DFT results

crystal, space group, system, experiment, functional, remark, result
Zr₃Co₄Si₄, Immm, -0.8% (001) biaxial strain, -, DFT (PBEsol), -, volume 13.6 Å³/atom
Sc₄FeIr, P4/mmm, -, -, DFT (PBEsol), -, reflectance at 589 nm 48.54 %; refractive index at 589 nm 2.843; extinction coefficient at 589 nm 2.707; refractive index at 193 nm 0.887; extinction coefficient at 193 nm 2.180
Y₃Pd₂Cd, P4/mmm, -, -, r2SCAN meta-GGA, -, energy of formation -0.74 eV/atom
Na₂LuScTe₄, P2/m, -, -, PET-OMat-S (machine-learned potential), without LO-TO splitting, top optical phonon 212 cm-1
lead metasilicate, Pmmn, at the lattice parameters of PbCO₃, -, rev-vdW-DF2, -, hole mass (harmonic mean over directions) 1.087 m_e; median energy of the optical transitions 7.040 eV
Mg₃S₂Se, R3m, -, -, DFT (PBEsol), -, elastic constant C13 38.86 GPa; elastic constant C33 80.52 GPa; elastic constant C44 15.08 GPa; Poisson's ratio (Hill average) 0.360; longitudinal speed of sound in a polycrystal 5.491 km/s; transverse speed of sound in a polycrystal 2.569 km/s
PdAg, P2₁/m, -, -, PBEsol+DMFT, -, largest lasting moment of a d shell in the paramagnet 0.014 μB; largest instantaneous moment of a d shell 0.563 μB; mass enhancement of the quasiparticles 1.029
LiHg₂AlSe₄, I4̄2m, -, -, PET-OMat-S (machine-learned potential), -, energy of formation -0.64 eV/atom
Cu2Sb-type manganese aluminum germanide, -, -1.5% (001) biaxial strain, "MnAlGe (P4/nmm): net moment 0.567 μB/atom (extrapolated to 0 K, by magnetisation measurements, on a single crystal)", r2SCAN meta-GGA, -, net moment 0.72 μB/atom
Ce₂AgAuSi₂, P3m1, -4.5% uniaxial deformation along [11̄00], -, DFT (PBEsol), -, "spin polarisation near the Fermi level 69.63 %; largest spin moment on one atom 0.702 μB; energy relative to the unstrained cell 17.92 meV/atom; uniaxial stress, positive in tension -5.791 GPa"
SnTiBr₆, C2/m, -, -, SCAN, doubtful: it includes the strain energy of another functional's geometry, energy of formation -1.23 eV/atom
Mg₂Zn₅S₇, R3m, -, -, PET-OMAD-S (machine-learned potential), -, volume 20.1 Å³/atom
MgSc₂GeO₆, R3, -, -, DFT (PBEsol), -, energy of formation -2.91 eV/atom
Mg₃Se₂S, Pm, -, -, HSE06 hybrid DFT, -, calculated smallest direct gap 3.835 eV
KrF₃, P2₁/c, -, -, rSCAN, doubtful: it includes the strain energy of another functional's geometry, energy of formation 0.04 eV/atom
BaLaS₂H, P4/nmm, -, -, DFT (PBEsol), -, calculated band gap 0.00 eV